{"formula": "LiMn4O8", "sg": "R-3m, No. 166", "xc": "DFT-PBEsol", "ΔH_f [eV/atom]": -1.80}
{"formula": "RbLaF4", "sg": "R-3m, No. 166", "xc": "optB88-vdW", "calculated E_g (direct) [eV]": 6.306}
{"formula": "Mg2Cd3Zn3O8", "sg": "P3m1, No. 156", "case": "+2.4% [0001] uniaxial strain", "xc": "DFT-PBEsol", "remark": "doubtful: the gap is so narrow that the bands may be inverted", "average electron effective mass [m_e]": 0.12}
{"formula": "zinc-blende GeC", "sg": "F-43m, No. 216", "xc": "MACE-MPA-0 (machine-learned potential)", "mean atomic volume [Å^3/atom]": 12.4}
{"formula": "RuSi2", "sg": "Fm-3m, No. 225", "case": "constrained to the CoSi2 lattice", "xc": "optB88-vdW", "remark": "without LO-TO splitting", "highest optical phonon frequency at Γ [cm⁻¹]": 369}
{"formula": "PdMoSe4", "sg": "P2/m, No. 10", "xc": "r2SCAN+rVV10", "calculated energy band gap [eV]": 0.00}
{"formula": "NbVO4", "sg": "P2/m, No. 10", "xc": "DFT-HSE06", "remark": "not the ground state", "total magnetic moment per atom [μB/atom]": 0.00}
{"formula": "pyrochlore Y2Mn2O7", "case": "FM", "xc": "DFT-r2SCAN", "maximum local spin moment [Bohr magnetons]": 2.893}
{"formula": "Y2ScInN4", "sg": "R-3m, No. 166", "case": "under biaxial strain of +2% in the (10-10) plane", "xc": "PET-MAD-S 1.6+D3(BJ) (machine-learned potential)", "energy relative to the unstrained structure [meV atom⁻¹]": 11.70, "average in-plane stress (tensile positive) [GPa]": 6.880}
{"formula": "ordered MoSe1.75Te0.25", "sg": "Pm, No. 6", "xc": "GW (G₀W₀@PBE)", "calculated energy band gap [eV]": 0.95}
{"formula": "In2GaTe2Se", "sg": "Immm, No. 71", "xc": "PET-MAD-S 1.6 (machine-learned potential)", "minimum optical phonon frequency ω_min at the Γ point (imaginary modes negative) [cm⁻¹]": -82.41}
{"formula": "SrHfO3", "sg": "P6_3/mmc, No. 194", "xc": "DFT-HSE06", "calculated energy band gap [eV]": 5.28, "observed": "SrHfO3 (cubic perovskite, Pm-3m): band gap 6.1 eV"}
{"formula": "NiAgSe2S2", "sg": "P2/m, No. 10", "xc": "PW91", "mean density of states in a window of roughly ±0.2 eV centred on E_F [states/eV per atom]": 0.530}
{"formula": "ordered MgS0.5Te0.5", "sg": "R3m, No. 160", "xc": "DFT-r2SCAN", "mean atomic volume [Å^3/atom]": 27.8}
{"formula": "ordered In0.5Al1.5O3", "sg": "R-3, No. 148", "xc": "DFT (LDA)", "mean atomic volume [Å^3/atom]": 9.9}
{"formula": "defect stannite ZnGa2Se4", "xc": "DFT-PBE", "mean atomic volume [Å^3/atom]": 24.9}
{"formula": "BaPbSn2O6", "sg": "Amm2", "xc": "DFT-PBE", "calculated energy band gap [eV]": 1.16}
{"formula": "Cu2GaAlO4", "sg": "P2/m, No. 10", "xc": "DFT-PBE", "calculated energy band gap [eV]": 1.28, "observed": "CuAl0.5Ga0.5O2 (alloy, R-3m): band gap 2.84 eV (optical absorption)"}
{"formula": "Ni3Sn2Bi2", "sg": "Cm", "case": "at 9 GPa", "xc": "DFT-PBEsol", "mean atomic volume [Å^3/atom]": 17.6}
{"formula": "Ta2WCN2", "sg": "Amm2", "xc": "DFT (LDA)", "mean density of states in a window of roughly ±0.2 eV centred on E_F [states/eV per atom]": 0.137}
{"formula": "CoPt2NiSi4", "sg": "Pm, No. 6", "case": "-1% [001] uniaxial strain", "xc": "MACE-MPA-0 (machine-learned potential)", "mean atomic volume [Å^3/atom]": 13.5}
{"formula": "ordered Zr0.5Hf0.5Cu", "sg": "Pmma, No. 51", "case": "at 8 GPa", "xc": "PBE+SOC", "remark": "doubtful: the k-mesh, or the interpolation on it, may be too coarse", "density of states at the Fermi energy [states/eV per atom]": 0.879}
{"formula": "MgAl2O4", "sg": "Imma, No. 74", "xc": "SCAN", "remark": "doubtful: it includes the strain energy of another functional's geometry", "ΔH_f [eV/atom]": -3.33, "observed": "MgAl2O4 (spinel, Fd-3m): formation enthalpy -2299.1 kJ/mol (298.15 K, about 15% inversion)"}
{"formula": "NbMo7", "sg": "C2/m, No. 12", "xc": "MACE-MPA-0 (machine-learned potential)", "bulk modulus B_0 [GPa]": 303}